r²SCAN gives Nb5Te4 (I4/m) a volume per atom of 22.2 A^3/atom. As measured, Nb5Te4 (I4/m) has a volume of 21.63 Å³/atom (diffraction).

r²SCAN gives α-Al₂O₃ a volume per atom of 8.5 A^3/atom. When Al2O3 (R-3c) is measured, the volume is 8.49 Å³/atom (diffraction).

r²SCAN predicts that Nb₂Ni₂Si₃ (Cmcm) has a volume per atom of 13.6 A^3/atom.

r2SCAN+rVV10 predicts that AlGeTe₃ (P3̄1m) has a volume per atom of 29.9 A^3/atom.

r²SCAN predicts that NiSb2O6 (P42/mnm) has a volume per atom of 11.1 A^3/atom.

r²SCAN gives Hf₂N (P4₂/mnm) a volume per atom of 15.4 A^3/atom.

r²SCAN gives CoIn3 (P42/mnm) a volume per atom of 20.5 A^3/atom. As measured, CoIn3 (P42/mnm) has a volume of 20.70 Å³/atom (diffraction).

r²SCAN predicts that Co₂₁Ga₂B₆ (Fm3̄m) has a volume per atom of 9.7 A^3/atom.

r²SCAN gives BaTe2O6 (Cmcm) a volume per atom of 14.7 A^3/atom.

r²SCAN predicts that MgZnS₂ (Pna2₁) has a volume per atom of 21.1 A^3/atom.

r2SCAN+U predicts that CaNi4O8 (R-3m) has a volume per atom of 11.9 A^3/atom.

r²SCAN predicts that La2O (P4/mmm) has a volume per atom of 23.1 A^3/atom.

r2SCAN+rVV10 predicts that Ti₅CuBi₃ (P6₃/mcm) has a volume per atom of 18.5 A^3/atom.

r²SCAN predicts that Fe₅Ni₆Ge (Immm) has a volume per atom of 11.3 A^3/atom.

r²SCAN predicts that ScTi9N9 (P-1) has a volume per atom of 10.1 A^3/atom.

PBEsol gives SrNi₂As₂ (I4/mmm) a volume per atom of 17.1 A^3/atom.

r2SCAN+rVV10 gives chalcopyrite Ga₂SbAs a volume per atom of 25.3 A^3/atom.

r²SCAN predicts that Sc5Ti3N8 (R-3m) has a volume per atom of 10.5 A^3/atom.

r²SCAN gives Zr2Fe3Ga (P63/mmc) a volume per atom of 15.2 A^3/atom.

r²SCAN gives TbMnSi₂ (Cmcm) a volume per atom of 16.8 A^3/atom.

r²SCAN gives HfTaRe₂ (Fm3̄m) a volume per atom of 16.7 A^3/atom.

r²SCAN predicts that CaPt₄Ga₂ (I4/mmm) has a volume per atom of 16.7 A^3/atom.

r²SCAN gives zircon-type ScPO4 (I41/amd) a volume per atom of 10.5 A^3/atom. As measured, ScPO4 (I41/amd) has a volume of 10.43 Å³/atom (diffraction).

r²SCAN predicts that orthorhombic NiGe (Pnma) has a volume per atom of 13.3 A^3/atom. When it is measured, the volume is 13.40 Å³/atom (diffraction).

r2SCAN+rVV10 gives InP a volume per atom of 25.5 A^3/atom. Experimentally, it has a volume of 25.27 Å³/atom (diffraction).

r²SCAN gives orthorhombic ZnSiN₂ (Pna2₁) a volume per atom of 10.3 A^3/atom.

r2SCAN+rVV10 predicts that SrPdPtBi₂ (P2₁/m) has a volume per atom of 25.1 A^3/atom.

r²SCAN gives Hf₂Ti₂N₃ (C2/m) a volume per atom of 12.0 A^3/atom.

r²SCAN gives ScHfZr (Cmcm) a volume per atom of 23.3 A^3/atom.

r²SCAN predicts that ZrFe₆Ge₄ (R3̄m) has a volume per atom of 13.7 A^3/atom.

r²SCAN gives Sc₆Os₇Al₁₆ (Fm3̄m) a volume per atom of 16.2 A^3/atom.